Simulation summary

Formula  Symmetry  Case  Theory  Result  observed
Zr₅SnTe₂  I4/mcm, #140  -  r²SCAN+rVV10  density ρ 7.84 g/cc; E_hull (compound itself excluded from the hull) 68 meV per atom; cohesive energy per atom 5.48 eV/atom; N(EF) 0.91 per eV per atom  -
(011̄2) ScAl₄Ti₅N₁₀ surface  P3m1, #156  -  DFT (r2SCAN)  E_surf 2.21 J/m²  -
Sc₄InGe₃O₄  P4̄m2, #115  -  DFT (r2SCAN)  total magnetic moment per atom 0.00 μB per atom  -
Cs₂ThNi₆P₆  I4/mmm, #139  -  DFT (r2SCAN)  majority-minus-minority spin polarisation of the current 0.00 %; ωp,min over all directions 0.37 eV; largest plasma energy ħω_p along any direction 4.93 eV; resistivity × mean free path (ρλ) 15.3 10⁻¹⁶ Ω m²; resistivity × electron MFP, best axis 10.3 10⁻¹⁶ Ω m²; root mean square Fermi velocity 4.83 10⁵ m/s  -
trigonal LiNbO₃  -  -  hybrid DFT (HSE06)  calculated minimum direct band gap 5.18 eV; calculated band gap including spin-orbit coupling 5.09 eV; density ρ 4.66 g/cc; E_hull (compound itself excluded from the hull) -27 meV per atom  smallest direct gap = 4.12 eV (optical absorption), optical gap = 3.8 eV (single crystal, onset of fundamental absorption, approximate), density = 4.628 g/cm³ (ilmenite, single crystal)
Bi2O3  Iba2  -  r²SCAN+rVV10  total magnetic moment per atom 0.00 μB per atom  -
Rb₃Y₂ScSe₃S₃  C2/m, #12  -  DFT (r2SCAN)  density ρ 4.02 g/cc; E_hull (compound itself excluded from the hull) 16 meV per atom; cohesive energy per atom 4.61 eV/atom  -
(130) Tm₂HfN₃ surface  Immm, #71  -  DFT (r2SCAN)  work function 1.65 eV  -
La₃Ga₅O₁₂  Ia3̄d, #230  -  r²SCANh  total magnetic moment per atom 0.00 μB per atom  -
HgCdBe₂Te₄  I4̄2m, #121  carriers: holes  a model fitted to full electron-phonon transport (PBEsol, on bands fitted to HSE06's, with spin-orbit coupling)  highest direction-averaged hole power factor (PF), modeled by a fit to full matrix elements 6.7 μW/(cm K²)  -
HfNbCu  P4/nmm, #129  spin-orbit: if heavy  Eliashberg theory (on r²SCAN's linear response, with PBEsol's spin-orbit correction)  isotropic Eliashberg Tc 3.9 K; anisotropic Eliashberg Tc with the r2SCAN functional (incl. SOC correction, if any) 4.5 K; electron-phonon interaction constant λ 0.68; logarithmic average phonon frequency ω_log in r2SCAN, including any spin-orbit correction 15.0 meV; linear specific heat coefficient γel (r2SCAN, incl. any SOC correction) 9.20 mJ/(mol K²); clean-limit λL (r2SCAN, SOC-corrected where applicable) 50 nm  -
K₃Sr₂P  R3̄m, #166  -  DFT (r2SCAN)  total magnetic moment per atom 0.00 μB per atom  -
AgCdInS₃  Cm, #8  -  r²SCAN's bands fitted to HSE06's (with spin-orbit coupling)  E_CBM − E_VBM of the bands used (HSE06+SOC) 1.25 eV  -
BaCu2SiTe4  Cc  -  r²SCAN+rVV10  modulus of elasticity in shear 20 GPa; Young's modulus of elasticity 50 GPa  -
Cu2BN  P-3m1  start: PBEsol  G0W0 from PBEsol  electron lifetime at 2 eV (G0W0 on PBEsol) 10.6 fs; hot-electron inelastic scattering length at 2 eV by G0W0 starting from PBEsol 9.4 nm; hole lifetime at 2 eV (G0W0 on PBEsol) 16.3 fs; hole λ_inel (2 eV, G₀W₀ on PBEsol) 2.2 nm; hot-electron inelastic scattering length at 5 eV by G0W0 starting from PBEsol 2.4 nm  -
alpha-LiAlO₂  R3̄m, #166  temperature: 300  Boltzmann equation in r²SCAN  Tr(κL)/3 (r2SCAN, T = 300 K) 23.9 W/(m·K); minimum over directions of the lattice thermal conductivity κl at 300 K from r2SCAN Boltzmann transport 10.85 W/(m·K); κL,max/κL,min at 300 K (r2SCAN, BTE) 2.80; average phonon linewidth-to-frequency ratio at 300 K from the Boltzmann transport equation with r2SCAN 1.41 %; off-diagonal share of the lattice thermal conductivity at 300 K from r2SCAN Boltzmann transport 1.69 %  LiAlO2 (P41212): thermal conductivity = 13.5 W/(m K) (300 K, experimental value quoted from Ortiz et al.)